Computed values

Within PW91, YRe2GeC (Cmcm) is found to have a DOS within ~0.4 eV of E<sub>F</sub> of 0.562 states/eV per atom. A neutral Pd vacancy (6-fold site) in LaPd5 (P6/mmm) (36-atom cell) was studied in rev-vdW-DF2, where its DOS within ~0.4 eV of E<sub>F</sub> equals 0.695 states/eV per atom. Within r2SCAN+D3(BJ), a neutral vacancy on the molybdenum sublattice (V<sub>Mo</sub>) (site 1 of 2) in Mo<sub>3</sub>SnS<sub>8</sub> (P-6m2) (36 atoms per supercell) is found to have a DOS within ~0.4 eV of E<sub>F</sub> of 0.097 states/eV per atom. Within SCAN, Ta3Nb2C5 (R-3m) is found to have a DOS within ~0.4 eV of E<sub>F</sub> of 0.316 states/eV per atom. Within GGA-PBE, a gold substitutional on cobalt (Au<sub>Co</sub>) (next to 2 Co, 2 Pt and 6 Si) in Co<sub>2</sub>PtPdSi<sub>4</sub> (Pm) (on 1 of 8 sublattice sites) is found to have a DOS within ~0.4 eV of E<sub>F</sub> of 0.270 states/eV per atom. Within GGA-PBEsol, an antimony substitutional on germanium (Sb<sub>Ge</sub>) (site 1 of 12) in Ge<sub>3</sub>C (Cm) (on 1 of 36 sublattice sites) (remark: doubtful: it relaxed to a cell whose proportions differ from the given one's by over 8%) is found to have a DOS within ~0.4 eV of E<sub>F</sub> of 0.165 states/eV per atom. Within GGA-PBEsol, YRu3B2 (P6/mmm) is found to have a DOS within ~0.4 eV of E<sub>F</sub> of 0.681 states/eV per atom. Nb<sub>2</sub>W<sub>2</sub>S<sub>5</sub>Se<sub>3</sub> (Pm) was studied in r2SCAN+D3(BJ) (remark: doubtful: the average over energy may be far from the value at the Fermi level itself, and can even change the other way), where its DOS within ~0.4 eV of E<sub>F</sub> equals 0.343 states/eV per atom. InPbTe<sub>2</sub> (R-3m) was studied in RPBE, where its DOS within ~0.4 eV of E<sub>F</sub> equals 0.440 states/eV per atom. Within GGA-PBE, a tin substitutional on aluminum (Sn<sub>Al</sub>) in IrAl<sub>2</sub> (P4/mmm) (on 1 of 16 sublattice sites) is found to have a DOS within ~0.4 eV of E<sub>F</sub> of 0.337 states/eV per atom. Re<sub>2</sub>B (I4/mcm) was studied in LDA, where its DOS within ~0.4 eV of E<sub>F</sub> equals 0.467 states/eV per atom. VNbSe<sub>4</sub> (P-6m2) was studied in PBE+D3(BJ), where its DOS within ~0.4 eV of E<sub>F</sub> equals 0.596 states/eV per atom, its spin polarization near the Fermi level equals -14.18 % and its largest local spin magnetic moment μ<sub>spin</sub> equals 0.825 Bohr magnetons. Within LDA, Hg substituting for In (3-fold site) in In2NAs (R3m) (1 in 14) is found to have a DOS within ~0.4 eV of E<sub>F</sub> of 0.177 states/eV per atom. A neutral S-on-Mo antisite in WMo2VS8 (Imm2) (24-atom cell) was studied in PBE+D3(BJ), where its DOS within ~0.4 eV of E<sub>F</sub> equals 0.429 states/eV per atom. Within GGA-PBE, a neutral vacancy on the tantalum sublattice (V<sub>Ta</sub>) in TiTaSi<sub>2</sub> (Immm) ((010) biaxial strain ε = +1% (indexed on the ordered crystal's axes), 32 atoms per cell) is found to have a DOS within ~0.4 eV of E<sub>F</sub> of 0.564 states/eV per atom. Br substituting for S in 2H-TaS2 (P63/mmc) (1 in 16) was studied in rev-vdW-DF2, where its DOS within ~0.4 eV of E<sub>F</sub> equals 0.523 states/eV per atom. Within revPBE, ordered Sn<sub>0.375</sub>Si<sub>0.625</sub> (P3m1) is found to have a DOS within ~0.4 eV of E<sub>F</sub> of 0.197 states/eV per atom. Within r²SCAN, neutral vanadium on the tantalum site in Ta<sub>2</sub>VC<sub>3</sub> (P-3m1) (24 atoms per supercell) is found to have a DOS within ~0.4 eV of E<sub>F</sub> of 0.393 states/eV per atom. Si6C5Ge (Pmm2) was studied in r²SCAN, where its DOS within ~0.4 eV of E<sub>F</sub> equals 0.076 states/eV per atom. Within r²SCAN, an antimony substitutional on arsenic (Sb<sub>As</sub>) in Rh<sub>2</sub>As (Fm-3m) (on 1 of 8 sublattice sites) is found to have a DOS within ~0.4 eV of E<sub>F</sub> of 0.378 states/eV per atom. C15 TaCo<sub>2</sub> (Fd-3m) was studied in GGA-PBE, where its DOS within ~0.4 eV of E<sub>F</sub> equals 1.446 states/eV per atom, its spin polarization near the Fermi level equals -13.48 % and its largest local spin magnetic moment μ<sub>spin</sub> equals 0.362 Bohr magnetons. diamond-cubic germanium (Fd-3m) was studied in GGA-PBEsol, where its DOS within ~0.4 eV of E<sub>F</sub> equals 0.040 states/eV per atom, its modulus of rigidity (Hill average) equals 48.41 GPa, its Hill-averaged Young's modulus equals 117.4 GPa, its C<sub>11</sub> equals 116.2 GPa, its C<sub>12</sub> equals 44.02 GPa and its C<sub>44</sub> equals 58.91 GPa. When it is measured, the shear modulus is 56.4 GPa (isotropic-solid value), the Young's modulus is 131.6 GPa (isotropic aggregate from single-crystal data), the C11 is 129 GPa (diamond), the C12 is 48.3 GPa (single crystal, 300 K) and the C44 is 67 GPa (cubic, single crystal, 298 K, adiabatic). HfTiCO (R3m) was studied in r²SCAN, where its DOS within ~0.4 eV of E<sub>F</sub> equals 0.352 states/eV per atom. Within revPBE, TiWMoReS<sub>8</sub> (Pmm2) is found to have a DOS within ~0.4 eV of E<sub>F</sub> of 0.181 states/eV per atom. Within GGA-PBEsol, a silver substitutional on indium (Ag<sub>In</sub>) (site 1 of 3) in Pt<sub>2</sub>In<sub>3</sub>Sn (R3m) (Ag doping level: 8.33%) (remark: doubtful: the k-mesh, or the interpolation on it, may be too coarse) is found to have a DOS within ~0.4 eV of E<sub>F</sub> of 0.393 states/eV per atom. Within GGA-PBEsol, Si<sub>8</sub>C<sub>7</sub>Ge (Pm) is found to have a DOS within ~0.4 eV of E<sub>F</sub> of 0.073 states/eV per atom. Within LDA, MoSeTe (Pm) is found to have a DOS within ~0.4 eV of E<sub>F</sub> of 0.358 states/eV per atom. A gallium substitutional on copper (Ga<sub>Cu</sub>) in copper monoxide (P6<sub>3</sub>mc) (Ga doping level: 25%) was studied in revPBE+D3(BJ) (remark: doubtful), where its DOS within ~0.4 eV of E<sub>F</sub> equals 0.706 states/eV per atom. Neutral interstitial oxygen (O<sub>i</sub>) in HfRuP (P31m) (27 atoms per supercell) was studied in GGA-PBEsol, where its DOS within ~0.4 eV of E<sub>F</sub> equals 0.444 states/eV per atom. A sulfur substitutional on bromine (S<sub>Br</sub>) in RuIrBr<sub>6</sub> (P-31m) (on 1 of 18 sublattice sites) was studied in r2SCAN+rVV10 (remark: doubtful: the average over energy may be far from the value at the Fermi level itself, and can even change the other way), where its DOS within ~0.4 eV of E<sub>F</sub> equals 0.432 states/eV per atom. A neutral vacancy on the molybdenum sublattice (V<sub>Mo</sub>) in A15 trimolybdenum silicide (Pm-3n) (32 atoms per supercell) was studied in LDA, where its DOS within ~0.4 eV of E<sub>F</sub> equals 0.510 states/eV per atom. A carbon substitutional on arsenic (C<sub>As</sub>) in GaAlNAs (P3m1) (C doping level: 25%) was studied in SCAN, where its DOS within ~0.4 eV of E<sub>F</sub> equals 0.136 states/eV per atom.